Compound, Space group, experimental value, Method, Remark, Formation energy [eV per atom]
gittinsite (CaZrSi2O7), -, -, r2SCAN+D3(BJ), -, -3.4
SrMg5P4, "P-3m1, No. 164", -, hybrid DFT (HSE06), -, -0.9
YCuAg, "C2/m, No. 12", -, DFT (PBEsol), -, -0.3
Pt3Se4Te2, "P-3m1, No. 164", -, vdW-DF2, -, -0.3
AlB2-type HfB2, P6/mmm, formation enthalpy -336.1 kJ/mol, hybrid DFT (HSE06), -, -1.1
AuAlSe2, P2/c, -, mBEEF, doubtful: it includes the strain energy of another functional's geometry, -0.6
Cs4ZnAs2, "R-3m, No. 166", -, DFT (PBEsol), -, -0.4
AlSnTe3, "P-31m, No. 162", -, rVV10, -, -0.2
PdAl2, "Fm-3m, No. 225", -, hybrid DFT (HSE06), -, -0.7
ZrSnTaSe4Te2, "Cm, No. 8", -, WC, doubtful: it includes the strain energy of another functional's geometry, -0.7
CdZn4Se4Te, Cm, -, DFT (LDA), -, -0.6
YRu2Zn2C, "P4/mmm, No. 123", -, SevenNet-0 (machine-learned potential), -, -0.3
Ca3Hf2ZrSb6, "Cm, No. 8", -, DFT (PBEsol), -, -0.7
LaAgSi2, "Cmcm, No. 63", -, hybrid DFT (HSE06), -, -0.6
ordered W0.5Mo0.5Ni, "Pm, No. 6", -, rSCAN, doubtful: it includes the strain energy of another functional's geometry, 0.0
RuIrNiAl3, "P4mm, No. 99", -, RPA@r2SCAN, -, -0.8
CaMg5Sb4, P-3m1, -, MS1, -, -0.5
MnFeAgAl3, I4/mmm, -, DFT (PBEsol), -, -0.2
ScPdAs, F-43m, -, mBEEF, -, -1.2
WIn2PO8, "Cmmm, No. 65", -, MS1, -, -1.7
CoPt3Si8, "Cmmm, No. 65", -, PET-OMat-S (machine-learned potential), -, -0.4
Ba2MgSe2Cl2, "I4/mmm, No. 139", -, PET-OMAD-S (machine-learned potential), -, -2.0
CaGa2S3Se, P1, -, r2SCAN+rVV10, -, -1.3
MgSeO4, I-4, MgSeO4 (phase not stated): formation enthalpy -1.673 eV/atom (298 K), hybrid DFT (HSE06), -, -1.5
Ti2GeO, "R3m, No. 160", -, DFT (r2SCAN), -, -1.4
HfPdIn, "Cmcm, No. 63", -, MACE-MPA-0 (machine-learned potential), -, -0.5
Lu2CN2O2, "P6_3/mmc, No. 194", -, SevenNet-l3i5 (machine-learned potential), -, -2.3
Ba3LaY3O9, "R3, No. 146", -, DFT (PBEsol), -, -3.2
TiTaMo2, F-43m, -, BEEF-vdW, -, -0.1
Hg6S2Te3Se, Cm, -, DFT (PBEsol), -, -0.1
Ca4CoCuAg2N2, I4/mmm, -, DFT (PBEsol), -, -0.5
ZnCd2S2Se, "P1, No. 1", -, DFT (PBEsol), -, -0.5